Ag [Fm-3m], free-standing 1.19 nm thick (111) film, 5 atomic layers, with 6.9 H atoms/nm² adsorbed in an ordered layer on the top face; PBEsol on rescaled r2SCAN geometries (remark: not checked against measurements); [E(slab + n H) − E(slab) − (n/2) E(H$_{2}$)]/n without ZPE: -0.02 eV
NbN [Fm$\bar{3}$m, No. 225], under a constant hydrostatic pressure of 4 GPa; PBEsol (remark: in r2SCAN the structure is unstable, or nearly so, even before it's strained); length of lattice vector a: 4.363 Å; vs experiment: NbN (Fm-3m) at ambient pressure: a = 4.389 Å (powder)